We ran CAM-B3LYP on lithium magnesium ruthenium oxide (Li$_2$MgRuO$_4$) in P2/m (remark: doubtful) and found that its calculated widest gap near the Fermi level is 5.310 eV. We ran PBEsol on KHBr2 in I4/mcm and found that its volume is 27.1 Å³ per atom. We ran BLYP+D3(BJ) on CsLiTeBr$_4$Cl$_2$ in C2 and found that its mean electron mass is 1.49 electron masses. We ran r2SCAN on a neutral P vacancy in La6SiP2Se3 in C2/m (36-atom cell) and found that its density of states within about 0.4 eV of the Fermi level is 0.399 states/eV per atom. When a neutral missing O atom in lanthanum zinc oxide (La$_3$ZnO) in Imma (cell size N$_{atoms}$ = 30) is calculated with LDA, the density of states within about 0.4 eV of the Fermi level is 0.789 states/eV per atom. We ran PET-OMat-S (machine-learned potential) on indium gallium aluminum arsenide (In$_3$Ga$_2$AlAs$_6$) in C2 and found that its shear modulus (Hill average) is 29.90 GPa, its Young's modulus (Hill average) is 75.61 GPa, its Poisson's ratio (Hill average) is 0.264 and its Vickers hardness (empirical estimate) is 4.516 GPa. We ran MACE-MPA-0+D3(BJ) (machine-learned potential) on a neutral Sc-on-Y antisite (site 2 of 3) in Y3Sc2GaN6 in Cm (36-atom cell, from the pure elements) and found that its defect formation energy is -0.31 eV. When a N atom occupying an O lattice site (site 2 of 3) in barium calcium hafnium oxide (BaCaHf$_2$O$_6$) in Imm2 (1/18 substitution) is calculated with BEEF-vdW, the net spin moment of the cell is 0.999 μB and the largest spin moment on one atom is 0.523 μB. We ran HSE06 on a neutral missing Mo atom in Chevrel-phase NaMo$_6$Se$_8$ (30-atom cell, chemical potentials of the pure elements) (remark: doubtful: it includes the strain energy of another functional's geometry) and found that its defect formation energy is 2.58 eV. When a vanadium atom occupying a Si lattice site in Cu$_2$CdSiS$_4$ in Pmn2$_1$ (1/4 substitution) is calculated with revPBE0 (remark: doubtful), the calculated widest gap near the Fermi level is 1.971 eV. As measured, undoped Cu2CdSiS4 (Pmn21) has an optical gap of 2.52 eV (at an unstated temperature, by diffuse reflectance spectroscopy). We ran r²SCAN+rVV10 on a neutral missing Si atom (site 1 of 3) in Si$_5$GeSn$_4$ in I-4m2 (30-atom cell, chemical potentials of the pure elements) (remark: doubtful: it includes the strain energy of another functional's geometry) and found that its defect formation energy is 2.00 eV. When a W atom occupying a Mo lattice site in TaNbMoCr intermetallic in F-43m (1/8 substitution) is calculated with HSE06, the density of states within about 0.4 eV of the Fermi level is 0.762 states/eV per atom. We ran r2SCAN on a (100)-oriented surface of YIrZn intermetallic in Cmcm (film thickness 6.2 Å) and found that its surface energy is 1.48 J/m². When an Al atom occupying a Ga lattice site in Hf$_2$FeIr$_2$CoGa$_2$ in P-4m2 (12.5% Al doping) is calculated with vdW-DF, the density of states within about 0.4 eV of the Fermi level is 0.401 states/eV per atom, the spin polarisation near the Fermi level is 2.75 %, the net spin moment of the cell is 3.499 μB and the largest spin moment on one atom is 0.967 μB. We ran r2SCAN on the (010) surface of TiMo in Pmmn (8.9 Å film) and found that its density of states within about 0.2 eV of the Fermi level is 1.036 states/eV per atom. We ran PET-OMat-S (machine-learned potential) on Mg$_4$SnTe$_2$Se$_3$ in Cm and found that its shear modulus (Hill average) is 9.91 GPa, its Young's modulus (Hill average) is 26.87 GPa, its highest zone-centre vibration of the computed cell is 281.8 cm⁻¹, its Poisson's ratio (Hill average) is 0.355, its longitudinal speed of sound in a polycrystal is 3.429 km/s and its transverse speed of sound in a polycrystal is 1.625 km/s. When a (001)-oriented surface of tantalum molybdenum carbide (Ta$_2$Mo$_2$C$_3$) in C2/m (film thickness 10.4 Å) is calculated with PET-OMAD-S (machine-learned potential), the surface energy is 2.28 J/m². When an Ag atom occupying a Pd lattice site (next to 2 Pd, 6 Ru and 4 Ta) in Ta$_2$Ru$_3$Pd$_3$ intermetallic in Pmmm (1/12 substitution) is calculated with HSE06, the density of states within about 0.4 eV of the Fermi level is 0.470 states/eV per atom. We ran PBEsol on a neutral missing N atom (next to 3 Hf and 2 Zr) in hafnium zirconium nitride (Hf$_2$ZrN$_4$) in Cmcm (42-atom cell, chemical potentials of the pure elements) and found that its defect formation energy is 2.71 eV. We ran r²SCAN+D3(BJ) on an Al atom occupying a Si lattice site in SiBiSe$_3$ in R-3 (1/6 substitution) and found that its calculated widest gap near the Fermi level is 0.806 eV and its calculated gap between filled and empty levels is 0.000 eV. When titanium tantalum niobium carbide (TiTa$_2$NbC$_4$) in P4mm is calculated with PBEsol, the bulk modulus is 319 GPa. When a (110)-oriented surface of Mg$_2$IrZn$_2$ intermetallic in C2/c (film thickness 8.5 Å) is calculated with r²SCAN-L (remark: doubtful: it includes the strain energy of another functional's geometry), the surface energy is 1.00 J/m². When tantalum silicide (Ta$_3$Si$_4$) in I4/mmm is calculated with PBEsol, the volume is 15.0 Å³ per atom. When a neutral missing La atom in La$_2$Au$_3$AgAl$_4$ intermetallic in P-4m2 (30-atom cell, chemical potentials of the pure elements) is calculated with SOGGA (remark: doubtful: it includes the strain energy of another functional's geometry), the defect formation energy is 4.40 eV. We ran optB88-vdW on the (110) surface of SrPdTe in I41md (14.1 Å film) (remark: doubtful: it includes the strain energy of another functional's geometry) and found that its surface energy is 0.63 J/m². We ran HSE06 on Ti$_2$HfIr$_2$CoGa$_2$ in P-4m2 (remark: doubtful: it relaxed to a cell whose proportions differ from the given one's by over 8%) and found that its density of states within about 0.4 eV of the Fermi level is 0.412 states/eV per atom. We ran HSE06 on a K atom occupying an Ag lattice site in AgBS$_2$ in R3c (1/6 substitution) and found that its calculated widest gap near the Fermi level is 2.889 eV and its calculated gap between filled and empty levels is 2.889 eV. When neutral Zn on the S site (site 1 of 6) in CdZn$_7$S$_6$Se$_2$ in P3m1 (cell size N$_{atoms}$ = 48) is calculated with HSE06, the calculated widest gap near the Fermi level is 1.508 eV and the calculated gap between filled and empty levels is 0.000 eV. We ran HSE06+D3 on Na$_2$TeI$_6$ in R-3 and found that its shear modulus (Hill average) is 4.51 GPa, its Young's modulus (Hill average) is 11.29 GPa, its elastic constant C11 is 21.15 GPa, its elastic constant C12 is 6.69 GPa, its elastic constant C13 is 3.33 GPa and its elastic constant C33 is 7.98 GPa. We ran HSE06 on a (100)-oriented surface of HfNi$_2$Cu intermetallic in I4/mmm (film thickness 5.6 Å) (remark: doubtful: it includes the strain energy of another functional's geometry) and found that its surface energy is 2.20 J/m². When a Ti atom occupying an Al lattice site in Ga$_3$AlP$_3$Sb in Amm2 (1/4 substitution) is calculated with r²SCAN+rVV10, the substitution energy is 0.81 eV. We ran r²SCAN+SOC on a Nb atom occupying a vanadium lattice site (12-fold site) in vanadium antimonide (V$_5$Sb$_4$) in I4/m (1/15 substitution) and found that its density of states within about 0.4 eV of the Fermi level is 0.692 states/eV per atom.